Crystal & Space group & Case & Method & Remark & Result & lab value \\
\hline
C$_{10}$H$_8$N$_2$S & #2 & under 4.5 GPa pressure & r2SCAN+D3(BJ) & - & lowest q = 0 optical phonon frequency ν$_{opt}$ (minus sign if imaginary) 82.88 cm^-1 & - \\
rosiaite-type PbSb$_2$O$_6$ & - & - & GGA-PBEsol & - & lowest q = 0 optical phonon frequency ν$_{opt}$ (minus sign if imaginary) 75.97 cm^-1; average electronic part of the relative permittivity 4.514; polarization-averaged long-wavelength refractive index 2.125; birefringence (n$_e$ − n$_o$) -0.043 & refractive index = 2.092 (at 589 nm, in the basal plane, immersion in Cargille liquids) \\
NbPt2Ni & I4/mmm & - & HISS & - & lowest q = 0 optical phonon frequency ν$_{opt}$ (minus sign if imaginary) 124.2 cm^-1 & - \\
Fe$_2$CoPt$_2$Ni & #99 & - & EAM (force field) & - & lowest q = 0 optical phonon frequency ν$_{opt}$ (minus sign if imaginary) 67.02 cm^-1 & - \\
TeAsI & #11 & - & rev-vdW-DF2 & - & lowest q = 0 optical phonon frequency ν$_{opt}$ (minus sign if imaginary) 53.83 cm^-1 & - \\
Au$_4$CoSn$_2$S$_7$ & #5 & - & MACE-MPA-0 (machine-learned potential) & not the ground state & lowest q = 0 optical phonon frequency ν$_{opt}$ (minus sign if imaginary) 32.43 cm^-1 & - \\
CaPt$_4$Ag & #216 & - & PET-OMat-S (machine-learned potential) & - & lowest q = 0 optical phonon frequency ν$_{opt}$ (minus sign if imaginary) 45.44 cm^-1 & - \\
Pt$_8$Al & #139 & - & MEAM (force field) & - & lowest q = 0 optical phonon frequency ν$_{opt}$ (minus sign if imaginary) 102.1 cm^-1 & - \\
Hf$_2$Ti$_2$IrCu & #123 & - & GGA-PBEsol & - & lowest q = 0 optical phonon frequency ν$_{opt}$ (minus sign if imaginary) 77.72 cm^-1 & - \\
InGaN$_2$ & #166 & - & SevenNet-0 (machine-learned potential) & - & lowest q = 0 optical phonon frequency ν$_{opt}$ (minus sign if imaginary) -97.91 cm^-1 & - \\
MnCo$_2$B$_4$ & #71 & - & MACE-MPA-0 (machine-learned potential) & - & lowest q = 0 optical phonon frequency ν$_{opt}$ (minus sign if imaginary) 154.5 cm^-1 & - \\
LiBa$_2$AuAs$_2$ & #187 & - & N12 & - & lowest q = 0 optical phonon frequency ν$_{opt}$ (minus sign if imaginary) 61.91 cm^-1 & - \\
BaV$_4$O$_9$ & #59 & - & CHGNet 0.3.0 (machine-learned potential) & - & lowest q = 0 optical phonon frequency ν$_{opt}$ (minus sign if imaginary) 39.61 cm^-1 & - \\
C$_2$N$_2$O$_3$ & #62 & - & rVV10 & - & lowest q = 0 optical phonon frequency ν$_{opt}$ (minus sign if imaginary) -189.4 cm^-1 & - \\
Pd$_2$CuGa & #123 & - & PET-OMat-S (machine-learned potential) & - & lowest q = 0 optical phonon frequency ν$_{opt}$ (minus sign if imaginary) 107.4 cm^-1 & - \\
VZr$_2$NbO$_8$ & #35 & - & PET-OMat-S (machine-learned potential) & - & lowest q = 0 optical phonon frequency ν$_{opt}$ (minus sign if imaginary) 51.33 cm^-1 & - \\
CoNi$_5$ & #65 & - & EAM (force field) & - & lowest q = 0 optical phonon frequency ν$_{opt}$ (minus sign if imaginary) 185.8 cm^-1 & - \\
NbFe2Ni5 & I4/mmm & - & GGA-PBEsol & - & lowest q = 0 optical phonon frequency ν$_{opt}$ (minus sign if imaginary) 104.0 cm^-1 & - \\
PbSbNO2 & P4/mmm & - & CHGNet 0.3.0 (machine-learned potential) & - & lowest q = 0 optical phonon frequency ν$_{opt}$ (minus sign if imaginary) -272.2 cm^-1 & - \\
CsSrH$_3$ & #221 & ε_[001] = -1%, uniaxial & PET-OMat-S (machine-learned potential) & - & lowest q = 0 optical phonon frequency ν$_{opt}$ (minus sign if imaginary) 56.46 cm^-1 & - \\
C$_6$H$_{11}$F$_6$N$_2$P & #14 & - & r2SCAN+D3(BJ) & - & lowest q = 0 optical phonon frequency ν$_{opt}$ (minus sign if imaginary) 29.78 cm^-1 & - \\
Cd$_2$Al$_2$Te$_5$ & #164 & - & MACE-MPA-0+D3(BJ) (machine-learned potential) & - & lowest q = 0 optical phonon frequency ν$_{opt}$ (minus sign if imaginary) 16.70 cm^-1 & - \\
YZrPt$_6$ & #123 & - & MACE-MPA-0 (machine-learned potential) & - & lowest q = 0 optical phonon frequency ν$_{opt}$ (minus sign if imaginary) 82.24 cm^-1 & - \\
TaNb$_6$ & #139 & - & MACE-MPA-0 (machine-learned potential) & - & lowest q = 0 optical phonon frequency ν$_{opt}$ (minus sign if imaginary) 24.28 cm^-1 & - \\
TiMoCo8Al2 & P3m1 & - & r²SCAN & doubtful & lowest q = 0 optical phonon frequency ν$_{opt}$ (minus sign if imaginary) 55.80 cm^-1 & - \\
Hf3Nb2O10 & R-3m & - & PET-OMat-S (machine-learned potential) & - & lowest q = 0 optical phonon frequency ν$_{opt}$ (minus sign if imaginary) 72.61 cm^-1 & - \\
CdZn$_4$S$_3$Se$_2$ & #119 & - & PET-MAD-S 1.6 (machine-learned potential) & - & lowest q = 0 optical phonon frequency ν$_{opt}$ (minus sign if imaginary) 37.32 cm^-1 & - \\
MgMnIn$_4$Se$_8$ & #160 & - & PET-OMat-S (machine-learned potential) & not the ground state & lowest q = 0 optical phonon frequency ν$_{opt}$ (minus sign if imaginary) 36.50 cm^-1 & - \\
Ni$_7$Ag & #225 & - & PET-OMat-S (machine-learned potential) & - & lowest q = 0 optical phonon frequency ν$_{opt}$ (minus sign if imaginary) 107.8 cm^-1 & - \\
C6H9FO4 & P212121 & at 4 GPa & PET-MAD-S 1.6+D3(BJ) (machine-learned potential) & - & lowest q = 0 optical phonon frequency ν$_{opt}$ (minus sign if imaginary) 58.70 cm^-1 & - \\
C$_{20}$F$_{18}$N$_4$ & #2 & - & rVV10 & - & lowest q = 0 optical phonon frequency ν$_{opt}$ (minus sign if imaginary) 33.70 cm^-1 & - \\
Pb2SO & Pmma & - & WC & - & lowest q = 0 optical phonon frequency ν$_{opt}$ (minus sign if imaginary) -130.9 cm^-1 & - \\